CsSbSe2 (P21/c) by hybrid DFT (HSE06) -> theoretical least direct gap 2.12 eV, theoretical band gap with spin-orbit coupling 1.90 eV
monoclinic La3BiO6 (C2/m, monoclinic) by hybrid DFT (HSE06) -> theoretical least direct gap 4.14 eV
CuGa3As2Te2 (P-4m2) by hybrid DFT (HSE06) -> theoretical least direct gap 0.84 eV, density 5.59 g/cm³, energy above competing phases 17 meV/atom
tetragonal MgBeSn2P4 (I-4, tetragonal) by hybrid DFT (HSE06) -> theoretical least direct gap 1.94 eV
orthorhombic SnB4O7 (Pmn21, orthorhombic) by hybrid DFT (HSE06) -> theoretical least direct gap 5.42 eV, theoretical band gap with spin-orbit coupling 4.73 eV, density 4.45 g/cm³, energy above competing phases 10 meV/atom; vs experimental value: density = 4.44 g/cm³ (β, calculated from X-ray cell)
monoclinic BiAl(BO3)2 (C2, monoclinic) by hybrid DFT (HSE06) -> theoretical least direct gap 6.03 eV, theoretical band gap with spin-orbit coupling 5.18 eV
LiGaSe2 (I-42d) by hybrid DFT (HSE06) -> theoretical least direct gap 3.23 eV; vs experimental value: band gap = 3.4 eV (powder, optical band gap)
rhombohedral Ag2ZrTeO6 (R-3, rhombohedral) by hybrid DFT (HSE06) -> theoretical least direct gap 3.58 eV
CuCd2InS4 (Cm) by hybrid DFT (HSE06) -> theoretical least direct gap 1.11 eV, theoretical band gap with spin-orbit coupling 1.09 eV, density 4.68 g/cm³, energy above competing phases 32 meV/atom
monoclinic Zn3In2Te6 (C2, monoclinic) by hybrid DFT (HSE06) -> theoretical least direct gap 1.77 eV
tetragonal K4OBr2 (I4/mmm, tetragonal) by hybrid DFT (HSE06) -> theoretical least direct gap 2.19 eV
tetragonal PbZrO4 (I41/a, tetragonal) by PBE0 -> theoretical least direct gap 3.87 eV, theoretical band gap with spin-orbit coupling 3.90 eV, density 8.35 g/cm³, energy above competing phases 58 meV/atom
Y2CS (R-3m) by hybrid DFT (HSE06) -> theoretical least direct gap 0.75 eV, density 4.87 g/cm³, energy above competing phases -45 meV/atom
monoclinic Li2SnSe3 (Cc, monoclinic) by hybrid DFT (HSE06) -> theoretical least direct gap 2.17 eV, theoretical band gap with spin-orbit coupling 2.09 eV
tetragonal ordered CuGa0.5Al0.5Se2 (I-4, tetragonal) by hybrid DFT (HSE06) -> theoretical least direct gap 1.78 eV, theoretical band gap with spin-orbit coupling 1.73 eV; vs experimental value: CuGa0.5Al0.5Se2 (alloy): band gap = 2.21 eV (single crystal, 10 K, from A exciton series, wavelength-modulated reflectivity)
rhombohedral MgZrO3 (R3c, rhombohedral) by hybrid DFT (HSE06) -> theoretical least direct gap 6.47 eV
tetragonal ordered Mg0.2Cd0.8Te (I-4m2, tetragonal) by hybrid DFT (HSE06) -> theoretical least direct gap 1.85 eV, theoretical band gap with spin-orbit coupling 1.56 eV
orthorhombic TiSn3O8 (Immm, orthorhombic) by hybrid DFT (HSE06) -> theoretical least direct gap 3.83 eV, density 6.35 g/cm³, energy above competing phases 32 meV/atom
monoclinic PbGe4O9 (C2, monoclinic) by hybrid DFT (HSE06) -> theoretical least direct gap 5.40 eV
tetragonal Nd(HCO2)(SO4)·H2O (P41, tetragonal) by hybrid DFT (HSE06) (remark: 4f levels left out) -> theoretical least direct gap 6.60 eV, theoretical band gap with spin-orbit coupling 6.56 eV
trigonal Nd2CF2 (P-3m1, trigonal) by hybrid DFT (HSE06) (remark: 4f levels left out) -> theoretical least direct gap 1.62 eV
KSbSe2 (P-1) by hybrid DFT (HSE06) -> theoretical least direct gap 2.13 eV
tetragonal ordered Cd0.5Zn0.5GeAs2 (I-4, tetragonal) by hybrid DFT (HSE06) -> theoretical least direct gap 0.79 eV
hexagonal Ba3Fe2WO9 (P63mc, hexagonal) by r2SCAN+U -> theoretical least direct gap 2.68 eV
tetragonal Ga2BiP (I-42d, tetragonal) by r2SCAN+rVV10 -> theoretical least direct gap 0.24 eV
wurtz-stannite Ag2CdSiS4 by hybrid DFT (HSE06) -> theoretical least direct gap 2.23 eV; vs experimental value: band gap = 2.56 eV (powder, diffuse reflectance)
orthorhombic Te2SeO7 (Pmn21, orthorhombic) by HSE06+D3 -> theoretical least direct gap 4.74 eV, density 4.94 g/cm³, energy above competing phases 26 meV/atom; vs experimental value: density = 4.85 g/cm³ (X-ray diffraction)
Mg6Te5Se (C2/m) by hybrid DFT (HSE06) -> theoretical least direct gap 1.18 eV, theoretical band gap with spin-orbit coupling 0.88 eV, density 4.75 g/cm³, energy above competing phases 75 meV/atom
rhombohedral Sb2Te3 (R-3m, rhombohedral) by hybrid DFT (HSE06) -> theoretical least direct gap 0.43 eV
tetragonal CuMg2GaTe4 (I-42m, tetragonal) by hybrid DFT (HSE06) -> theoretical least direct gap 1.90 eV
monoclinic BaTi2O5 (C2, monoclinic) by hybrid DFT (HSE06) -> theoretical least direct gap 4.32 eV, theoretical band gap with spin-orbit coupling 3.80 eV, density 5.11 g/cm³, energy above competing phases 18 meV/atom; vs experimental value: optical gap = 3.4 eV (roughly, at an unstated temperature, from the optical absorption edge, on a single crystal), density = 5.2 g/cm³ (monoclinic, single crystal)
tetragonal In2IrO6 (P42/mnm, tetragonal) by hybrid DFT (HSE06) -> theoretical least direct gap 1.34 eV